DFT results

compound, symmetry, system, functional, remark, result, measured
SnReS2Se2, P3m1, -, LDA, -, DOS at the Fermi level 0.512 states/eV per atom, -
VTaO4, Cmmm, +0.8% biaxial strain in the (001) plane, PBE, -, DOS at the Fermi level 0.431 states/eV per atom; degree of spin polarisation around EF 94.25 %; largest on-site spin moment 1.755 μ_B; total energy per atom referenced to zero strain 1.308 meV per atom; mean in-plane stress σ∥ (positive = tensile) 2.803 GPa, -
NbN (niobium nitride), Fm-3m, at 9 GPa, PBEsol, -, DOS at the Fermi level 0.449 states/eV per atom; average Fermi velocity 8.827 10⁵ m/s; GH 161.1 GPa; VRH Young's modulus 422.7 GPa; elastic tensor component C11 818.6 GPa; elastic tensor component C12 152.0 GPa, "NbN (Fm-3m) at ambient pressure: shear modulus 165 GPa (Voigt average of elastic constants measured by neutron scattering), C11 608 GPa (295 K, neutron scattering), C12 134 GPa (295 K, neutron scattering); NbN (cubic, Fm-3m) at ambient pressure: Young's modulus 360 GPa (298 K)"
NbHfPb2O6, P4/mmm, at 9 GPa, r2SCAN, -, DOS at the Fermi level 0.400 states/eV per atom, -
Al2YSi2, P-3m1, at 6 GPa, PBEsol, -, DOS at the Fermi level 0.315 states/eV per atom, -
MoZrP, P-62m, "+1.6% biaxial strain in the (0001) plane, other dimensions held", optB88-vdW, -, DOS at the Fermi level 0.423 states/eV per atom, -
TiPdAgIn, F-43m, at 4 GPa, PBE, -, DOS at the Fermi level 0.516 states/eV per atom; average Fermi velocity 3.477 10⁵ m/s, -
ordered Sn0.5Ge0.5, R-3m, -, RPBE, -, DOS at the Fermi level 0.165 states/eV per atom, -
hexagonal tungsten carbide, -, -, PBE, -, DOS at the Fermi level 0.147 states/eV per atom, -
Al4Ni2TaTi, Pmm2, +0.75% shear strain between [001] and [010], revTPSS, -, DOS at the Fermi level 0.648 states/eV per atom, -
MoReTe4, P-6m2, at 1.5 GPa, PBE, "doubtful: the k-mesh, or the interpolation on it, may be too coarse", DOS at the Fermi level 0.599 states/eV per atom; degree of spin polarisation around EF 43.43 %, -
Al5Rh2Ru3, P4/mmm, +1% biaxial strain in the (100) plane, PBE, "doubtful: the k-mesh, or the interpolation on it, may be too coarse", DOS at the Fermi level 0.567 states/eV per atom, -
ZrTaSi2, R-3m, "+2% biaxial strain in the (0001) plane, other dimensions held", PBEsol, -, DOS at the Fermi level 0.609 states/eV per atom; total energy per atom referenced to zero strain 12.90 meV per atom; mean in-plane stress σ∥ (positive = tensile) 5.618 GPa, -
Ga2Se3 (gallium(III) selenide), R-3c, at 2 GPa, PBE, -, DOS at the Fermi level 0.013 states/eV per atom, -
NbZrN2, I41/amd, -, rSCAN, -, DOS at the Fermi level 0.414 states/eV per atom, -
δ′-dititanium nitride, I41/amd, -, optB88-vdW, -, DOS at the Fermi level 0.417 states/eV per atom, -
CuRh, P-6m2, -, AM05, -, DOS at the Fermi level 1.623 states/eV per atom; average Fermi velocity 2.416 10⁵ m/s; largest on-site spin moment 0.166 μ_B, -
SiC (silicon carbide), P-6m2, -, rev-vdW-DF2, -, DOS at the Fermi level 0.285 states/eV per atom; average Fermi velocity 10.66 10⁵ m/s, -
InZnFeCr, P4mm, -, PBE, -, DOS at the Fermi level 0.490 states/eV per atom; average Fermi velocity 2.751 10⁵ m/s; degree of spin polarisation around EF 5.80 %; largest on-site spin moment 3.006 μ_B, -
NiZnTe2, R3m, -, PBE, -, DOS at the Fermi level 0.713 states/eV per atom; average Fermi velocity 5.114 10⁵ m/s, -
InS, P63mc, -, r2SCAN, doubtful, DOS at the Fermi level 0.335 states/eV per atom, -
InCuPdCo, F-43m, at 4 GPa, r²SCAN+rVV10, -, DOS at the Fermi level 0.635 states/eV per atom; average Fermi velocity 5.028 10⁵ m/s; degree of spin polarisation around EF -55.56 %; largest on-site spin moment 1.949 μ_B, -
MAX-phase AlTi2N, -, -, r2SCAN, -, DOS at the Fermi level 0.457 states/eV per atom, -
Bi4Au, P4/nbm, -, PBEsol, -, DOS at the Fermi level 0.689 states/eV per atom, -